HgCd3O4 (Pmn21) was studied in hybrid DFT (HSE06), where its calculated minimum direct band gap equals 0.60 eV and its calculated band gap with SOC equals 0.55 eV. GaAl2Si2As3 (Pmn2_1) was studied in DFT (r2SCAN), where its ρ equals 3.78 g/cm³, its decomposition energy (negative if stable) equals 50 meV atom⁻¹ and its cohesive energy (E_coh) equals 3.87 eV atom⁻¹. intermetallic Co14Al (P4_2/mnm) was studied in DFT (r2SCAN), where its formation enthalpy equals 0.0 eV atom⁻¹. Within r2SCAN+rVV10, Cu3ZnTi24Se48I (Pm) is found to have a mean atomic volume of 24 Å^3/atom. Within DFT (r2SCAN), a neutral nitrogen vacancy defect (Vac(N)) in ScZr2SnN2 (scandium zirconium tin nitride) (P6_3/mmc) (N-rich regime) is found to have an E_form of 3.8 eV. Within hybrid DFT (HSE06), LiZn2GaO4 (lithium zinc gallium oxide) (Pmn2_1) is found to have a calculated minimum direct band gap of 3.73 eV and a calculated band gap with SOC of 3.73 eV. Within DFT (r2SCAN), a (100) slab of Cs2TaNbN4 (cesium tantalum niobium nitride) (I-4) is found to have an E_vac − E_VBM of 2.8 eV. Within DFT (r2SCAN), a (001) slab of Pa2SnO6 (protactinium tin oxide) (P-1) is found to have a surface energy per unit area of 0.1 J/m2. the (010) intermetallic Ni2Rh3 surface (P2_1/m) was studied in RPBE, where its RPBE-calculated nitrogen adsorption energy ΔE_N* equals -0.34 eV, its RPBE-calculated oxygen adsorption energy ΔE_O* equals 0.48 eV and its ΔE_N* − ΔE_O* (RPBE) equals -0.81 eV. Within DFT (r2SCAN), TlY2BiO7 (thallium yttrium bismuth oxide) (C2) (remark: with spin-orbit coupling) is found to have a decomposition energy (negative if stable) of 41 meV atom⁻¹. Within DFT (r2SCAN), the (10-10) surface of NaSnP (P63mc) is found to have a surface energy per unit area of 0.6 J/m2. BaLaPt2Si6 (barium lanthanum platinum silicide) (Amm2) was studied in DFT (r2SCAN), where its mean atomic volume equals 19 Å^3/atom. Cr3Sn4Sb3O20 (Cmm2) was studied in DFT (r2SCAN), where its magnetization M equals 0.0 μB per atom. the (10-14) Na4Sn2Ge3O12 surface (R-3c) was studied in DFT (r2SCAN), where its surface energy per unit area equals 1.0 J/m2. Within r2SCAN+U, CuCoO2 (copper cobalt oxide) (P4_2/mmc) is found to have a formation enthalpy of -1.0 eV atom⁻¹. Within HSE06, with the vacuum from r2SCAN+rVV10, a (001) slab of VO(AsO4) (P4/n) is found to have an EA (HSE06, most stable surface) of 6.24 eV. Ba2UO5 (Pnma) was studied in DFT (r2SCAN), where its bulk modulus B0 equals 67 GPa. ZnInGa2AsS4 (P1) was studied in r2SCAN+rVV10, where its bulk modulus B0 equals 45 GPa. Na2BiScTe4 (sodium bismuth scandium telluride) (P2/m) was studied in r2SCAN+rVV10, where its calculated band gap equals 1.6 eV. The (010) surface of triclinic CuWO4 (P-1) (slab: large) was studied in the study of adsorption in HSE06+D4 (starting from r2SCAN's structures), where its OH adsorption energy (HSE06+D4) equals 2.45 eV. Within DFT (r2SCAN), the (0001) surface of V36Au12C25 (P31m) (remark: on the second side of (0001), next to Au) is found to have a kinetic barrier to dissociative adsorption of H2O gas with the r2SCAN meta-GGA of 1.74 eV, a r2SCAN activation energy for dissociation of adsorbed H2O of 1.99 eV, a r2SCAN transition-state energy for H2O dissociation of 1.74 eV and a dissociative chemisorption energy of H2O with fragments on neighbouring sites at the r²SCAN level of 1.30 eV. Nb4C3 (C2/c) was studied in r2SCAN+rVV10, where its formation enthalpy equals -0.7 eV atom⁻¹. The (100) surface of Pb5HfSi4O15 (P1) was studied in DFT (r2SCAN) (remark: perhaps lowered by a distortion), where its surface energy per unit area equals 0.6 J/m2. Within r2SCAN+rVV10, KTaWMoSe6 (P-6) (without spin polarization) is found to have a ρ of 6.46 g/cm³ and a cohesive energy (E_coh) of 4.88 eV atom⁻¹. Ca4Ga6O12(O2) (R3m) was studied in hybrid DFT (HSE06), where its calculated minimum direct band gap equals 4.48 eV, its calculated band gap with SOC equals 4.45 eV, its ρ equals 3.55 g/cm³ and its decomposition energy (negative if stable) equals 26 meV atom⁻¹. Within DFT (r2SCAN), intermetallic ZrIr2Zn (Fm-3m) is found to have a ρ of 14.36 g/cm³, a decomposition energy (negative if stable) of -2 meV atom⁻¹, a cohesive energy (E_coh) of 6.09 eV atom⁻¹ and a density of states at the Fermi level of 0.08 per eV per atom. Li2MoO4 (I-42d) was studied in r2SCAN+U, where its mean atomic volume equals 12 Å^3/atom. As measured, Li2MoO4 (R-3) has a volume of 13.49 Å³/atom (150 K, diffraction). Within DFT (r2SCAN), TiNi4Ga3 (R-3m) is found to have a shear modulus of elasticity of 47 GPa and a Young's modulus E of 129 GPa. Within HSE06 with spin-orbit coupling, NaBiS2 (sodium bismuth sulfide) (Fd-3m) is found to have a difference between the direct and fundamental band gaps (HSE06+SOC) of 0.34 eV and a HSE06 band gap reduction due to spin-orbit coupling of 0.75 eV. Re5CN (P-6m2) was studied in DFT (r2SCAN), where its shear modulus of elasticity equals 245 GPa and its Young's modulus E equals 614 GPa. MgIn2Te4 (magnesium indium telluride) (I-4) was studied in hybrid DFT (HSE06), where its calculated minimum direct band gap equals 2.03 eV and its calculated band gap with SOC equals 1.72 eV. Sc4GaN3 (scandium gallium nitride) (P6_3/mmc) was studied in DFT (r2SCAN), where its mean atomic volume equals 14 Å^3/atom.